DFT results

formula, space group, case, experimental value, theory, remark, net magnetic moment [μB/atom]
CoAg2, P-3m1, -, -, TPSS, not the ground state, 0.57
Fe2Au3, "I4/mmm, no. 139", -, -, WC, -, 1.20
cadmium chromium selenide spinel, -, uniaxial [111] strain of +1%, "unstrained CdCr2Se4 (Fd-3m): saturation moment per atom 0.8571 μB (powder, SQUID magnetometry at low temperature)", WC, -, 0.86
PbFe2TiO6, "R3, no. 146", -, -, AM05, -, 0.00